When W2TiGe3Si3 in Cm, monoclinic is calculated with PET-OMAD-S (machine-learned potential), the lowest zone-center optical phonon frequency (negative if imaginary) is 116.9 cm-1.

We ran GGA-PBE on Co4Nb3Ti in P4/mmm, tetragonal (+2% biaxial strain in the (001) plane, other dimensions held) and found that its ⟨dNN⟩ is 2.656 Å, its smallest first-neighbour distance of niobium is 2.682 Å and its maximum distance from Nb to its first-shell neighbors is 3.121 Å.

We ran GGA-PBEsol on Ta2HfO6 in P-3m1, trigonal and found that its N(E) within ~0.2 eV of EF is 0.285 states/eV per atom.

We ran revPBE on Li2SO4 in Cmcm and found that its calculated energy band gap is 6.5 eV.

We ran r²SCAN on MgTl3 in P6_3/mmc, hexagonal and found that its calculated energy band gap is 0.0 eV.

We ran PBE+D3(BJ) on TiPb2S6 in P-3m1 (-0.75% biaxial strain in the (0001) plane) and found that its out-of-plane strain normal to (0001) is 0.734 %.

When w-boron nitride (-0.8% uniaxial strain along [11-20]) is calculated with GFN1-xTB (tight binding), the E(ε) − E(0) is 1.040 meV/atom and the uniaxial stress (+ tensile, − compressive) is -7.100 GPa.

When Zr2LaKO6 in P4/mmm, tetragonal is calculated with vdW-DF (remark: doubtful: it includes the strain energy of another functional's geometry), the formation energy per atom is -3.4 eV atom⁻¹.

We ran PBE+D3(BJ) on ordered InSe0.5S0.5 in R3m, rhombohedral (+2.25% biaxial strain in the (0001) plane) and found that its out-of-plane strain normal to (0001) is -1.980 %.

We ran HSE06@PBE on CaPb2I6 in P3m1, trigonal (-0.75% biaxial strain in the (0001) plane) and found that its calculated Eg (direct) is 2.998 eV.

When In2LuLaO6 in I-42m, tetragonal is calculated with GGA-PBEsol, the hole effective mass (harmonic mean over directions) is 0.787 m₀.

When Nd2O2S (neodymium oxysulphide) in P-3m1, trigonal is calculated with GGA-PBE, the crystal density is 6.365 g/cc, the ⟨dNN⟩ is 2.482 Å, the a-axis lattice constant is 3.950 Å, the lattice parameter c is 6.806 Å and the average distance from the Nd site to its 4 nearest neighbors is 2.363 Å. As measured, it has a density of 6.22 g/cm³ and a = 3.946, c = 6.788 Å (powder XRD).